[r2SCAN meta-GGA] CuNCO [Cm], uniaxially strained by +1.2% along [010]: volume per atom = 13 Å^3/atom
[HSE06 hybrid DFT] HfPd2In [P4/mmm]: volume per atom = 18 Å^3/atom
[r2SCAN+D3(BJ)] CO2 (carbon dioxide) [Pa-3], under 1.5 GPa pressure: volume per atom = 12 Å^3/atom; vs experiment: CO2 (Pa-3) at ambient pressure: volume 14.82 Å³/atom (150 K, diffraction)
[HSE06 hybrid DFT] Ni8SbP2 [C2/m]: volume per atom = 12 Å^3/atom
[MACE-MPA-0+D3(BJ) (machine-learned potential)] Ba2MoO5 [I4mm]: volume per atom = 19 Å^3/atom
[r2SCAN meta-GGA] Au5Al [P4/mmm]: volume per atom = 17 Å^3/atom
[GGA-PBEsol] Hf3Ni2Si3Ge [Cm]: volume per atom = 15 Å^3/atom
[GGA-PBEsol] Ni2AuIn2 [P3m1]: volume per atom = 17 Å^3/atom
[PET-OMat-S (machine-learned potential)] Zn2Pb3S3Se2 [Imm2]: volume per atom = 24 Å^3/atom
[rev-vdW-DF2] LiNCO [Cmcm]: volume per atom = 10 Å^3/atom
[GGA-PBEsol] TaTiW2Co8 [P3m1]: volume per atom = 12 Å^3/atom
[MACE-MPA-0 (machine-learned potential)] NbMo11 [Immm]: volume per atom = 16 Å^3/atom